1. TiO2 (space group P42/nmc), at 4 GPa: PBE V/N 9.9 A^3/atom; vs experiment: TiO2 (P42/mnm) at ambient pressure: volume = 10.41 Å³/atom (diffraction)
2. rhombohedral Al₅ScN₆ (space group R3): PBE V/N 11.2 A^3/atom
3. AlH3 (space group R-3c): PBE elastic stiffness coefficient c33 110.8 GPa, elastic stiffness coefficient c44 49.81 GPa
4. CaCdAsI (space group Pmm2): MS2 (remark: doubtful: it includes the strain energy of another functional's geometry) formation enthalpy -0.74 eV atom⁻¹
5. monoclinic MnBaAsCl (space group Cm), +1.2% equibiaxial strain in (001): HSE06 magnetic moment per atom 0.00 μ_B/atom
6. trigonal SnCdCu₂O₄ (space group P3̄m1): PBEsol (remark: doubtful) magnetic moment per atom 0.07 μ_B/atom
7. hexagonal Sn₆Mn₆Mg (space group P6/mmm), +2% equibiaxial strain in (0001): MACE-MPA-0 (machine-learned potential) V/N 18.8 A^3/atom
8. tetragonal Pt₆NiSi (space group P4/mmm): WC N(E) within ~0.4 eV of EF 1.116 states/eV per atom
9. antifluorite sodium selenide (space group Fm3̄m), +1% equibiaxial strain in (110): PBEsol density ρ 2.649 g/cc, mean NN distance 2.930 Å, shortest Na–neighbor distance in the first coordination shell 2.930 Å, distance from sodium to the furthest atom in its first coordination sphere 2.952 Å, perpendicular strain ε⊥ along the (110) normal -0.659 %; vs experiment: unstrained Na2Se (Fm-3m): density = 2.62 g/cm³ (298 K)
10. Cr2ZrTiN4 (space group Pmm2), +1.5% uniaxial strain along [010]: PBEsol N(E) within ~0.2 eV of EF 0.273 states/eV per atom, spin polarization near the Fermi level -47.56 %, largest on-site spin moment 2.282 Bohr magnetons, strain-induced change in total energy 3.201 meV atom⁻¹, uniaxial stress (+ tensile, − compressive) 7.165 GPa
11. monoclinic VHfO₄ (space group Pc), -1.5% equibiaxial strain in (010): PBEsol V/N 10.3 A^3/atom
12. tetragonal SnHgSTe (space group P4/mmm), at a pressure of 4 GPa: PET-OMat-S (machine-learned potential) V/N 25.6 A^3/atom
13. zinc-blende GaAs (space group F-43m): GFN1-xTB (tight binding) V/N 24.1 A^3/atom; vs experiment: volume = 22.59 Å³/atom (diffraction)
14. trigonal Nb₂TiHfC₂N₂ (space group P3m1), under uniaxial strain of +2% in the [112̄0] direction: PBEsol N(E) within ~0.2 eV of EF 0.226 states/eV per atom
15. trigonal AlGaAsSb (space group P3m1), (0001) in-plane biaxial strain of -1.5%, no out-of-plane cell relaxation: PET-MAD-S 1.6 (machine-learned potential) lowest zone-center optical phonon frequency (negative if imaginary) 56.35 cm-1
16. rock-salt lanthanum monosulfide (space group Fm3̄m), +2% equibiaxial strain in (001): PBE lowest zone-center optical phonon frequency (negative if imaginary) 226.1 cm-1
17. cubic RbO₄Cl (space group F4̄3m): HSE06 calculated minimum vertical band gap 6.988 eV
18. hexagonal Mo₂VC₃ (space group P6̄m2), in the TaMo₂C₃ lattice: PBE mean NN distance 2.210 Å, average distance from the V site to its 6 nearest neighbors 2.206 Å
19. rhombohedral CdSc₄As₄S (space group R3m): PET-OMat-S+D3(BJ) (machine-learned potential) bulk modulus K 59 GPa
20. orthorhombic ordered Ta₀.₇₅Nb₀.₂₅P (space group Pmmm): PBE V/N 16.3 A^3/atom
21. orthorhombic Zr₂N₂ClBr (space group Pmm2), in the Ti₂N₂ClBr lattice: PBE+D3(BJ) lowest zone-center optical phonon frequency (negative if imaginary) 36.85 cm-1
22. trigonal Al₂InScN₄ (space group P3m1), -1.5% equibiaxial strain in (112̄0): GW (G0W0 from PBE) calculated minimum vertical band gap 2.682 eV
23. cubic ordered Hf₀.₇₅Ti₀.₂₅O₂ (space group P4̄3m): PBE0 calculated minimum vertical band gap 6.022 eV
24. trigonal tin nitride (space group P31c): HSE06 calculated minimum vertical band gap 1.563 eV; vs experiment: Sn3N4 (Fd-3m): band gap = 1.6 eV (powder, soft X-ray absorption and emission spectroscopy)
25. WMoS4 (space group P-6m2), -1.2% uniaxial strain along [11-20]: GFN1-xTB (tight binding) strain-induced change in total energy 1.353 meV atom⁻¹, uniaxial stress (+ tensile, − compressive) -2.107 GPa
26. rhombohedral scandium aluminate (space group R3c), +3% equibiaxial strain in (0001): rigid-ion Morse (force field) strain-induced change in total energy 25.76 meV atom⁻¹, avg. in-plane stress (+ = tension) 13.23 GPa
27. zinc-blende gallium antimonide (space group F4̄3m): PBEsol arithmetic mean of the Voigt and Reuss shear moduli 31.12 GPa, isotropic Young's modulus in the Voigt–Reuss–Hill (VRH) scheme 77.76 GPa, elastic stiffness coefficient c11 81.02 GPa, elastic stiffness coefficient c12 37.02 GPa, elastic stiffness coefficient c44 39.27 GPa, Poisson's ratio νH in the Hill approximation 0.249; vs experiment: shear modulus = 34.2 GPa (isotropic average of measured elastic constants), Young's modulus = 85 GPa (polycrystal, 298 K), C11 = 88.34 GPa (single crystal, 300 K), C12 = 40.3 GPa (cubic), C44 = 43.22 GPa (zinc blende, single crystal, 296 K, ultrasound), Poisson's ratio = 0.31 (zincblende)
28. L10 NiFe (space group P4/mmm), -0.5% biaxial strain in the (001) plane: EAM (force field) (remark: without LO-TO splitting) top zone-centre optical mode 508 cm-1
29. Mg2STe (space group P63mc): PBEsol+D3(BJ) V/N 27.0 A^3/atom
30. monoclinic NbFeTe₄ (space group P2/m): rev-vdW-DF2 formation enthalpy -0.19 eV atom⁻¹
31. SnGeTe2 (space group P4/mmm), +2% biaxial strain in the (100) plane, other dimensions held: PBEsol lowest zone-center optical phonon frequency (negative if imaginary) -102.5 cm-1
32. rhombohedral zinc silicon nitride (space group R3m): GW (G0W0 from PBE) calculated minimum vertical band gap 1.990 eV